DFT results

According to DFT-PBEsol, TiRh2 (Cmmm) has a volume per atom of 14.0 Å³ per atom.

According to MS-PBEl, Ga2AlNSb2 (P3m1) has an electronic DOS in a window of about ±0.2 eV centered on the Fermi energy of 0.198 states/eV per atom.

At the PET-OMAD-S (machine-learned potential) level, InGa2Al2Sb5 (Imm2) shows a Debye temperature derived from elastic moduli of 236.4 K.

At the DFT-PBEsol level, SrAgLaIn (P4mm) shows a volume per atom of 29.0 Å³ per atom.

According to DFT-PBEsol, Sr2Pt3Sn (R-3m) has an electronic DOS in a window of about ±0.2 eV centered on the Fermi energy of 0.503 states/eV per atom, a G_H of 41.74 GPa, an E_VRH of 111.1 GPa, a C11 of 177.6 GPa, a C12 of 62.82 GPa and a C13 of 80.33 GPa.

At the TM level, GdSnO (C2/m) shows an electronic DOS in a window of about ±0.4 eV centered on the Fermi energy of 0.670 states/eV per atom and a highest spin magnetic moment among all atomic sites of 6.709 μ_B.

According to MACE-MPA-0 (machine-learned potential), InGa3Al2P6 (P3m1) has a G_H of 39.31 GPa, an E_VRH of 101.3 GPa, a C11 of 133.5 GPa, a C12 of 58.30 GPa, a C13 of 42.93 GPa and a C33 of 165.8 GPa.

According to r²SCAN+rVV10, Ti3Ag4 (I4/mmm) has a ΔH_f of -0.01 eV/atom.

According to PET-OMat-S (machine-learned potential), gallium (R-3m) has a lowest zone-center optical phonon frequency (negative if imaginary) of 56.67 cm^-1.

According to hybrid DFT (HSE06), Ti6AuAs2 (P-62m) has a theoretical E_gap of 0.00 eV.

According to HSE06+D3(BJ), 4Hb-tantalum(IV) sulfide has a volume per atom of 17.8 Å³ per atom. Experiment gives TaS2 (Fmm2) a volume of 35.06 Å³/atom (diffraction).

According to r²SCAN+SOC, B5N2P2As (R3m) has a m_e* of 0.44 m0.

At the HISS level, TaVIr2O8 (Immm) (+1% biaxial strain in the (001) plane) shows a volume per atom of 10.7 Å³ per atom.

According to DFT-PBEsol, Hg5Se4Te (R3m) has a G_H of 13.96 GPa, an E_VRH of 38.26 GPa, a C11 of 72.63 GPa, a C12 of 39.39 GPa, a C13 of 34.67 GPa and a C33 of 78.53 GPa.

According to DFT (r2SCAN), Ti3Sb (Pm-3m) has a ΔH_f of -0.40 eV/atom.

At the DD-RSH-CAM level, ScTlSe2 (P6_3/mmc) (on the lattice of YTlSe2) shows a theoretical E_g (direct) of 2.358 eV.

According to GFN1-xTB (tight binding), SiGe4C (P3m1) (at 6 GPa) has a volume per atom of 19.1 Å³ per atom.

According to r²SCAN+D3(BJ)-ATM, Mg3Te2S (Cc) (at 1.5 GPa) has a theoretical E_gap of 3.07 eV.

At the DFT-PBEsol level, TiSi4C5 (Imm2) (remark: doubtful) shows a hole conductivity effective mass (directional harmonic mean) of 0.944 m0.

At the DFT-PBEsol level, Hf3AgCu2 (P4/mmm) (remark: without LO-TO splitting) shows a maximum zone-center phonon frequency (no LO-TO splitting) of 152 cm^-1.

According to PET-MAD-S 1.6+D3(BJ) (machine-learned potential), In2Al2AsBi3 (P3m1) has a ΔH_f of -0.07 eV/atom.

According to DD-r²SCANH, ZnTlAlSeS2Te (P1) has a theoretical E_gap of 1.88 eV.

According to hybrid DFT (HSE06), Mg2CdNi3Zn2 (Immm) has a theoretical E_gap of 0.00 eV.

According to DFT (r2SCAN), La3Bi6SbAs2 (C2/m) (+1% biaxial strain in the (010) plane) has a longest As bond length in the first coordination shell of 3.650 Å and a (010) out-of-plane strain of -0.576 %.